How well do first-principles methods describe melilite-type Sr2MgGe2O7?

### Static dielectric constant
| source | value | notes |
|---|---|---|
| r²SCAN | 8.78 | calculated |
| experiment | 8.56 | polycrystal, microwave dielectric measurement |